DFT results

- ligand substitution in aqueous medium ([Ti(OH)4(H2O)2] + H⁺ + NO3⁻ ⇄ [TiO(NO3)(OH)(H2O)3] + H2O), ligand, in any protonation state: nitrate: DLPNO-CCSD(T)/CBS//B3LYP-D4 plus ωB97M-V/SMD solvation with no outer waters and a literature proton hydration energy (remark: not checked against measurements, and ωB97M-V/SMD's mean absolute error on binding constants is 8.1 log units) log10 of the equilibrium constant at 25 °C 11.7
- the reaction CHOH* → HCO* + H* on Si-terminated CoSi2(111): harmonic transition-state theory on optB88-vdW//rev-vdW-DF2 (remark: the same calculation in rev-vdW-DF2 missed its lab check on barriers) log10 of the forward rate constant in s⁻¹ (200 °C) 8.0, log10 of the forward rate constant in s⁻¹ (300 °C) 8.9, log10 of the forward rate constant in s⁻¹ (400 °C) 9.6, log10 of the backward rate constant in s⁻¹ (300 °C, per site at unit coverages) 4.3
- clean (100) surface of TiN, O atom (in C8H10O2Ru; bonded to C, and to Ti of the surface; O-C 1.20 Å, O-surface Ti 2.22 Å) of the adsorbed product of the step Ru(dmbd)(CO)3 → Ru(dmbd)(CO)2* + CO* (dmbd = 2,3-dimethylbutadiene), coverage 0.86 per nm²: RPBE ΔSCF on r2SCAN+rVV10 geometries (remark: its lab check passed, but had no case like this; the product may have lower forms) core-level O 1s binding energy (from the Fermi level, calibrated to one measured line) 532.24 eV
- aqueous oxidation of the Ge-Ge bond of GeH(SiH3)2-GeH3 (a cluster model of SiGe) by HO2⁻, 3 further explicit waters, etchant at 1 mol/L, multistep oxidation: r2SCAN-D4/SMD//B3LYP-D4 (remark: this method missed its lab check; ωB97M-V's barriers for Ge and SiGe are far above those from measured etch rates) Gibbs energy barrier at 25 °C (largest rise from the reactants or any minimum reached first) 90.5 kJ/mol, log10 of the Eyring rate per bond in s⁻¹ (25 °C, 1 mol/L of etchant) -3.1
- sublimation Ga2(mmp)2(Me)4(s) → Ga2(mmp)2(Me)4(g), molecular crystal, space group P21/c, 2 formula units per primitive cell, hypothetical packing copied from the In analogue: r2SCAN-D4//rev-vdW-DF2 (remark: the same calculation in rev-vdW-DF2 missed its lab check on differences between like compounds) static sublimation energy (no vibrations) 110.4 kJ/mol, sublimation enthalpy at 298 K 105.5 kJ/mol, D4 dispersion part of the static sublimation energy 75.1 kJ/mol
- two-atom system of uncharged Rb and Ag in free space, lowest electronic state found, classical scattering by the repulsive part of the potential, by centre-of-mass energy: scalar-relativistic r2SCAN (remark: not checked against measurements) momentum-transfer cross section (at 100 eV) 4.80 Å², momentum-transfer cross section (at 300 eV) 3.07 Å², momentum-transfer cross section (at 1000 eV) 1.75 Å², momentum-transfer cross section (at 3000 eV) 0.911 Å²
- amorphous InGaZnO4 cooled from the melt at 270 K/ps, Zn atom (bonded to 5 O; 3.46 Å from the defect) at an O vacancy holding one H (charge +1; as H on metal; the missing O was bonded to 2 In and 2 Zn; nearest metals Zn at 2.0 Å, Zn at 2.0 Å, In at 2.1 Å, Zn at 3.2 Å and Ga at 3.3 Å): LAK on r2SCAN geometries (remark: such values missed their lab check; a learned potential made the glass; includes a lasting rearrangement of the glass) quadrupole coupling C_Q of ⁶⁷Zn -16.3 MHz
- clean W(110), inhibitor layer of isopropanol (bound by iPrOH → C3H7O* + ½ H2), 1.48 nm² cell: optB88-vdW//r2SCAN+rVV10 (remark: r2SCAN+rVV10 missed its lab check on layers' densities and losses) reaction energy per added molecule (from 4 to 4.7 per nm²) -0.59 eV
- Ti at the Σ9 (114)[1-10] symmetric tilt grain boundary in fcc Cu, substituting for Cu, 3.69 solute atoms per nm²: r2SCAN meta-GGA (remark: a lower structure may exist) shortest Ti-Ti distance 2.53 Å, shortest Ti-Cu distance 2.64 Å, Bader charge of the Ti solute 1.11 e, expansion normal to the boundary, relative to the clean one 0.15 Å
- amorphous SiO2 with 4.1 OH/nm², reaction [C4H7O2]* + Ru(tmm)(CO)3 → [C4H7O2]Ru(tmm)(CO)2* + CO (Ru(tmm)(CO)3 = tricarbonyl(trimethylenemethane)ruthenium) at a full inhibitor layer of butanoic acid (bound by nPrCOOH + OH* → C4H7O2* + H2O; 3.4 per nm²), less one molecule per cell,, 1.45 nm² cell: HSE06-D3(BJ)//r2SCAN+rVV10 (remark: not checked against measurements; one patch of a glass that a learned potential made; the slab has a lower form) reaction energy (from the separated reactants to the adsorbed products) 0.70 eV
- gaseous SnH3(OMe)⁻, doublet, anion of: trihydrido(methoxo)tin: ωB97X-D3(BJ) (remark: the ion is at best metastable) zero-point energy 1.568 eV
- wurtzite GaN with In on 16.7% of the cation sites, (0001) film at +2% biaxial strain, one quasi-random Ga40In8N48 cell, single domain: DFT (PBEsol) (remark: not checked against measurements) elastic constant C11 284 GPa, elastic constant C12 97 GPa, elastic constant C13 86 GPa, elastic constant C33 307 GPa, elastic constant C44 84 GPa
- Magnéli phase Ti4O7: rev-vdW-DF2 (remark: open d shells are described poorly without a U) volume 10.6 Å³/atom; vs experimental value: volume 10.60 Å³/atom (diffraction)
- gas-phase electron-impact dissociative ionization e + AlF2Br → AlF2⁺ + Br + 2e: r2SCAN-D4//ωB97X-D3(BJ) (remark: not checked against measurements) thermochemical threshold energy at 0 K 13.03 eV
- Si substituting for Al at the Σ3 (112)[1-10] symmetric tilt grain boundary in CsCl-type RuAl, 4.59 solute atoms per nm²: r2SCAN meta-GGA (remark: the solute's site lies off the boundary plane) shortest Si-Ru distance 2.47 Å, shortest Si-Al distance 2.94 Å, Bader charge of the Si solute 0.55 e, expansion normal to the boundary, relative to the clean one -0.07 Å
- polar orthorhombic (Pca21) ZrO2 with Ti on 6.25% of the cation sites, (001) film at -1% biaxial strain, one quasi-random Zr30Ti2O64 cell, single domain, axis 1 the long one and 3 along the polarization as counted from fluorite: DFT-LDA (remark: not checked against measurements) elastic constant C44 86 GPa, elastic constant C55 95 GPa, elastic constant C66 138 GPa